First-principles data

At the HSEsol level, GeAs2Te4 (R-3m) (+1% biaxial strain in the (0001) plane) shows a theoretical smallest direct gap of 0.452 eV.
According to HSE06 hybrid DFT, AuAlGeSe4 (I-4) has an elastic constant C33 of 59.39 GPa, an elastic constant C44 of 27.89 GPa, a Poisson's ratio (Hill average) of 0.260, a longitudinal speed of sound in a polycrystal of 3.392 km/s, a transverse speed of sound in a polycrystal of 1.933 km/s and an elastic Debye temperature of 218.5 K.
According to M06, wurtzite MgTe (P63mc) has a theoretical smallest direct gap of 4.113 eV. Experimentally, MgTe (P63mc) has a band gap of 3.49 eV (β, wurtzite, direct).
According to r²SCAN+SOC, tetragonal Ir2 Np1 Si2 (P4/nmm) (+2.25% uniaxial strain along [001], other dimensions held) (remark: not the ground state) has a magnetic moment of 0.71 μB/atom.
At the PET-OMAD-S (machine-learned potential) level, cubic O2 Si1 (Ia-3d) shows a volume of 17.4 Å³/atom. Measurements on O2 Si1 (P3221) find a volume of 12.55 Å³/atom (diffraction).
At the HSE06 hybrid DFT level, orthorhombic Br1 F3 Pd1 Tl2 (Amm2) (+6.75% shear strain between [001] and [100]) shows a theoretical smallest direct gap of 2.937 eV, an energy relative to the unstrained cell of 1.184 meV/atom and a shear stress of 0.239 GPa.
According to HSE12s, rhombohedral Bi1 H1 In1 Rb1 (R3m) has a theoretical band gap of 0.44 eV.
According to r2SCAN meta-GGA, hexagonal Al1 Mo1 Ru1 (P-6m2) has a bulk modulus of 230 GPa.